First-principles data

In2Zr2Se3S3 in Pm, +1% biaxial strain in the (001) plane
functional: r²SCAN
V/N: 25.1 A^3/atom

orthorhombic Tl2Ag2SeS in #51
functional: GGA-PBEsol
V/N: 23.5 A^3/atom

trigonal PbB2F8 in #164
functional: r2SCAN+rVV10
V/N: 12.5 A^3/atom

Zr2TeSe in P-1
functional: r²SCAN
V/N: 22.4 A^3/atom

LiYTi2O6 in R3
functional: HSE
V/N: 10.8 A^3/atom

PuS in Pm-3m
functional: r²SCAN
V/N: 20.7 A^3/atom
lab value: PuS (Fm-3m): volume = 21.14 Å³/atom (diffraction)

monoclinic Ca2HgO2Br2 in #12
functional: GGA-PBEsol
V/N: 20.7 A^3/atom

tetragonal LaBiS in #129, biaxially strained by -1.6% in the (001) plane
functional: r²SCAN
V/N: 27.4 A^3/atom